DFT-PBEsol predicts that CuMg$_2$Ta in I4/mmm, no. 139 has an incompressibility of 92 GPa.
DFT-HSE06 predicts that Sc4Co in P-1 has a DOS within ~0.4 eV of E$_F$ of 0.783 states/eV per atom.
PET-MAD-S 1.6+D3(BJ) (machine-learned potential) gives chalcopyrite magnesium silicon nitride (at 5 GPa) (remark: without LO-TO splitting) a top zone-centre optical mode of 915 cm-1. Experimentally, MgSiN2 (wurtzite-derived orthorhombic, Pna21) at ambient pressure has a highest zone-centre phonon of 1026 cm⁻¹ (powder, Raman).
DFT-r2SCAN gives La$_2$OY$_2$ in P4/mmm, no. 123 a ρλ product along [001] of 13.31 10⁻¹⁶ Ω m².
DFT-HSE06 gives AlTa in Immm, no. 71 a computed E$_g$ of 0.00 eV. As measured, AlTa (phase not stated) has a band gap of 0 eV (metallic, no gap).
DFT-PBEsol gives disodium oxide (Na$_2$O) in Pnma, no. 62 an enthalpy of formation of -1.18 eV per atom. As measured, Na2O (Fm-3m) has a formation enthalpy of -414.22 kJ/mol (298.15 K).
DFT-HSE06 gives As$_2$Ba$_3$Br$_3$PSr$_3$ in Cm, no. 8 (+1.2% biaxial strain in the (010) plane) a computed E$_g$ of 2.05 eV.
DFT-HSE06 gives CdCl$_6$InRb in P312, no. 149 a computed E$_g$ of 5.04 eV.
rev-vdW-DF2 predicts that In$_2$LaMg$_2$YZn$_4$ in C222, no. 21 has a DOS within ~0.4 eV of E$_F$ of 0.538 states/eV per atom and a formation energy referenced to the I$\bar{4}$m2 phases of MgLaZn$_2$In and MgYZn$_2$In of 2.410 meV per atom.
PET-OMAD-S (machine-learned potential) gives Ag$_3$BiSe$_4$ in I$\bar{4}$2m, no. 121 (remark: without LO-TO splitting) a top zone-centre optical mode of 175 cm-1.
DFT-HSE06 gives Hg4SSeTe2 in R3m, no. 160 a computed E$_g$ of 0.00 eV.
MACE-MPA-0 (machine-learned potential) gives GeO$_4$Rh in Cmmm, no. 65 (+1% uniaxial strain along [010]) (remark: without LO-TO splitting) a top zone-centre optical mode of 663 cm-1.
PET-OMat-S+D3(BJ) (machine-learned potential) predicts that HfSSe in P3m1, no. 156 (remark: without LO-TO splitting) has a top zone-centre optical mode of 321 cm-1.
r2SCAN+D3(BJ) predicts that Se$_6$Sn$_2$Zr in C2/m, no. 12 (on the lattice of ZrSn2S6) (remark: doubtful: the gap is so narrow that the bands may be crossed or inverted) has a computed E$_g$ of 0.12 eV.
PET-OMAD-S (machine-learned potential) predicts that GeSi$_5$ in P3m1, no. 156 (-2.25% biaxial strain in the (0001) plane, other dimensions held) has a strain energy per atom of 14.21 meV per atom and an average in-plane stress (tensile positive) of -5.204 GPa.
DFT-r2SCAN predicts that MoNi$_2$Ru in Pmm2, no. 25 has a unit-cell parameter a of 2.654 Å, a unit cell dimension b of 4.164 Å, a c lattice constant of 4.503 Å, a crystal density of 10.49 g/cm³ and a mean nearest-neighbor separation of 2.525 Å.
DFT-r2SCAN gives Cu2O in Pn-3m (+1.5% biaxial strain in the (111) plane) a unit-cell parameter a of 4.262 Å, a crystal density of 6.144 g/cm³, a mean nearest-neighbor separation of 1.845 Å, a shortest Cu–neighbor distance in the first coordination shell of 1.842 Å, a distance from copper to the furthest atom in its first coordination sphere of 1.848 Å and a strain along the (111) plane normal of -2.700 %. As measured, unstrained Cu2O (cubic, Pn-3m) has a = 4.27 Å (300 K). As measured, unstrained Cu2O (cuprite, Pn-3m) has a density of 6.14 g/cm³ (from specific gravity).
DFT (LDA) predicts that MgInAlTe4 in I-4 (remark: doubtful: it includes the strain energy of another functional's geometry) has an enthalpy of formation of -0.47 eV per atom.
DFT-PBEsol predicts that LiVF6 in Fm-3m has a direction-averaged optical dielectric constant of 2.382, a polarization-averaged long-wavelength refractive index of 1.543 and a birefringence (n$_e$ − n$_o$) of 0.000.
SevenNet-0 (machine-learned potential) predicts that ZrGe2 in P6222 (remark: without LO-TO splitting) has a top zone-centre optical mode of 194 cm-1.
PET-OMat-S (machine-learned potential) predicts that IST (In$_3$SbTe$_2$) in P$\bar{3}$m1, no. 164 has an enthalpy of formation of -0.20 eV per atom.
DFT-PBEsol predicts that Ge$_2$Sc$_2$Te$_7$ in C2/m, no. 12 has a Debye temperature from elastic constants of 147.7 K.
DFT-PBEsol gives AlPt$_6$Ta in P4/mmm, no. 123 (remark: without LO-TO splitting) a top zone-centre optical mode of 242 cm-1.
DFT-PBEsol gives tin carbide (SnC) in P4$_2$/mnm, no. 136 (remark: without LO-TO splitting) a top zone-centre optical mode of 686 cm-1.